Computed values

Calculations on the (001) face of Pt4Cu5 intermetallic (I4/mmm, No. 139) (3.8-Å-thick slab) with WC yield a vacuum work function of 5.13 eV. Calculations on the (110) surface of MnFe2PdNi2 (P4/mmm) (3.7 Å film) with r2SCAN+rVV10 yield an electronic density of states near the Fermi level (within about 0.2 eV) of 0.609 states/eV per atom and a maximum spin magnetic moment on a single atom of 4.088 μB. Calculations on a neutral In vacancy in Y3Rh2AgIn3 (P31m) (27-atom cell, from the pure elements) with SevenNet-0 (machine-learned potential) yield a formation energy E_f of 0.83 eV. With sX-LDA, we obtain for IrSbP (P21/c) a calculated minimum direct energy gap of 0.858 eV. With GGA-PBEsol, we obtain for Zr2AsN (P4/mmm) a cell volume per atom of 16.1 Å^3/atom. With PBEsol+DMFT, we obtain for a (100) slab of Ti2In5 intermetallic (~10 Å thick, outermost In replaced by Zn) a max. long-lived d moment (PM state) of 0.851 μB, a largest unscreened (instantaneous) d-shell local moment of 1.877 μB and a quasiparticle mass enhancement of 1.534. With GGA-PBEsol, we obtain for the neutral Cs self-interstitial (Cs_i) in AsBiCd2Cs2 (P4mm, No. 99) (24-site supercell) an electronic density of states near the Fermi level (within about 0.4 eV) of 0.182 states/eV per atom. With HSE, we obtain for the (100) face of calcium thallium iodide CaTl2I4 (C2/m, No. 12) (13.0-Å-thick slab) (remark: doubtful: the cells may differ in a second way, such as a distortion that only some of them made, so their differences needn't come from the stated change) a calculated minimum direct energy gap of 3.557 eV. With LDA, we obtain for the (10-10) face of VAl5 intermetallic (P6_322, No. 182) (12.6-Å-thick slab) a vacuum work function of 4.00 eV. Calculations on the (100) face of HgS3Se2Zn4 (Imm2, No. 44) (3.9-Å-thick slab) with LDA yield a calculated minimum direct energy gap of 1.985 eV. With LDA (VWN), we obtain for Ti2MoNi intermetallic (P4/mmm, No. 123) an electronic density of states near the Fermi level (within about 0.4 eV) of 0.941 states/eV per atom. With GGA-PBEsol, we obtain for the (001) face of rocksalt SSr (17.9-Å-thick slab) a surface energy of 0.44 J m-2. Calculations on Ir3Te8 (R-3) with optB88-vdW yield an electronic density of states near the Fermi level (within about 0.4 eV) of 0.323 states/eV per atom. With WC, we obtain for Sr2AlGeBi (P21/m) a formation energy of -0.65 eV per atom. With HISS, we obtain for the rubidium potassium titanium chloride RbK2TiCl6 (R-3, No. 148) a net magnetization of 0.10 Bohr magnetons per atom. Calculations on monoclinic BaBiO3 (C2/m, No. 12) with GGA-PBEsol yield a cell volume per atom of 16.4 Å^3/atom. In experiments on it, the volume is 16.35 Å³/atom (diffraction).